Simulation summary

With DFT-PBE, we obtain for Ni2Hf3Ta2O13 [Pmm2] a volume of 14.2 Å³/atom.
Calculations on monoclinic Cu₂MgTiO₄ [C2/m] with DFT (r2SCAN) yield a ΔEf of -2.19 eV atom⁻¹.
Calculations on monoclinic MgBe₂O₃ [Cc] with DFT (r2SCAN) yield a volume of 8.3 Å³/atom.
With DFT (r2SCAN), we obtain for ScNbC2 [P63/mmc] a net spin moment of 0.00 μB per atom.
Calculations on rhombohedral PbTiF₆ [R3̄] (spin-unpolarized) with DFT (r2SCAN) yield a volume of 13.0 Å³/atom.
With r2SCANh, we obtain for Rb2NbOCl5 [I4mm] a volume of 27.8 Å³/atom.
With r2SCAN+rVV10, we obtain for orthorhombic RbScF₄ [Cmc2₁] a B0 of 36 GPa.
With DFT-PBE, we obtain for cubic URu₂In [Pa3̄] a theoretical E_gap of 0.00 eV.
Calculations on orthorhombic CaNiSi [Pnma] with DFT-PBE yield a volume of 17.3 Å³/atom.
Calculations on orthorhombic Cd(OH)₂·H₂O [Pmn2₁] with hybrid DFT (HSE06) yield a theoretical E_gap of 4.17 eV.
Calculations on tetragonal YbB₂C₂ [P4/mbm] with DFT (r2SCAN) yield a highest magnetic moment on any atom of 0.32 Bohr magnetons, a μ0M of 0.08 T, an absolute DOS spin polarization at EF of 90 % and an energetic preference for ferromagnetism over the lowest-lying alternative ordering of 0.0 meV per magnetic atom.
Calculations on α-Na₂MoO₄ with hybrid DFT (HSE06) yield a volume of 13.6 Å³/atom. Measurements on it find a volume of 13.50 Å³/atom (298 K, diffraction).
With DFT-PBE, we obtain for YSbTe [P4/nmm] a net spin moment of 0.00 μB per atom.
With GW (G0W0@HSE06), we obtain for cubic Na₂PdH₆ [Fm3̄m] (start: HSE06) a theoretical E_gap of 5.45 eV.
Calculations on orthorhombic Ba₃SrCuO₅ [Cmcm] with DFT (r2SCAN) yield a volume of 18.6 Å³/atom.
Calculations on cubic Na₂ReCl₆ [Fm3̄m] with r2SCAN+rVV10 yield a highest magnetic moment on any atom of 1.79 Bohr magnetons, a μ0M of 0.00 T and an energetic preference for ferromagnetism over the lowest-lying alternative ordering of -26 meV per magnetic atom.